formula	space group	case	method	remark	computed smallest direct gap [eV]	expt.
rutile germanium dioxide	-	(100) slab, 8.9 Å film	PBE	-	1.730	bulk GeO2 (rutile, P42/mnm): optical gap = 5.35 eV (direct-allowed transition)
trigonal Ga3AsSb2	P3m1	(11-20) slab, 6.3 Å film	PBE	doubtful: the gap is so narrow that the bands may be crossed or inverted	0.430	-
monoclinic RbBiO2	C2/c	-	PBE	-	2.181	-
rhombohedral ScSbSe2Te	R3m	-	HSE06	-	1.049	-
α-molybdenum ditelluride	-	nanosheet, 1 layer	HSE06@PBE	-	1.639	MoTe2 (P63/mmc): smallest direct gap = 1.06 eV (roughly, as the A exciton's energy, at an unstated temperature, by spectroscopic ellipsometry, on exfoliated multilayer flakes)
CdGeN2	P3m1	(11-20) surface, 9.8 Å film	PBEsol	doubtful: the gap is so narrow that the bands may be crossed or inverted	0.194	-
InTe	P-6m2	sheet, 2 layers	HSE06+D3(BJ)	-	1.684	InTe (P63/mmc): band gap = 1.8 eV (film, 2 layers, scanning tunnelling spectroscopy)
tetragonal scandium tantalate (ScTaO4)	I4_1md	-	PBE	-	3.520	-
monoclinic Zn2GeP2Cl2	C2	nanosheet, 2 layers	PBEsol+D3(BJ)	-	0.186	-
AlGaO3	R-3	(0001) surface, 17.7 Å film	HSE06@PBE	-	5.602	AlGaO3 (alloy, R-3c): band gap = 6.45 eV (film, XPS energy-loss onset)
trigonal InGaSe2	P-3m1	nanosheet, 3 layers	PBE+D3(BJ)	-	0.905	-
orthorhombic Cu2ClBr	Pmc2_1	(010) slab, 13.2 Å film	LDA	-	0.987	-
trigonal LiCuClBr	P3m1	-	HSE06	-	3.200	-
OsRuAs4	P2/m	(110) surface, 5.3 Å film	HSE06	-	0.957	-
CsTlClBr	P4mm	(110) surface, 10.3 Å film	HSE06@PBE	-	3.964	-
rhombohedral SnGeSTe	R3m	(11-20) slab, 6.2 Å film	LDA	-	0.476	-
rhombohedral GeBi2Se2Te2	R3m	nanosheet, 1 layer	HSE03	-	0.869	-
rhombohedral Li2NbBiO6	R-3	-	HSE06@PBE	-	3.082	-
wurtzite HgTe	P63mc	(10-10) surface, 4.0 Å film	PBEsol	-	1.008	bulk HgTe (F-43m): band gap = 0.0 eV (300 K)
beta-cristobalite silica	I-42d	-	PBE+D3(BJ)	-	5.840	SiO2 (P42/mnm): optical gap = 8.75 eV (single crystal, 290 K, optical absorption threshold)
anatase-type zirconia	-	(001) slab, 10.8 Å film	HSE06@PBE	-	5.229	bulk ZrO2 (monoclinic, P21/c): smallest direct gap = 5.3 eV (electron energy loss spectroscopy)
rhombohedral antimony	R-3m	(11-20) slab, 6.5 Å film	PBEsol	doubtful: the gap is so narrow that the bands may be crossed or inverted	0.107	-
zincblende gallium nitride	-	(110) slab, 9.5 Å film	PBE	-	1.731	bulk GaN (β, F-43m): band gap = 3.23 eV (300 K, direct)
tetragonal RbGaF4	I-4m2	(100) slab, 3.7 Å film	HSE06@PBE	-	6.936	-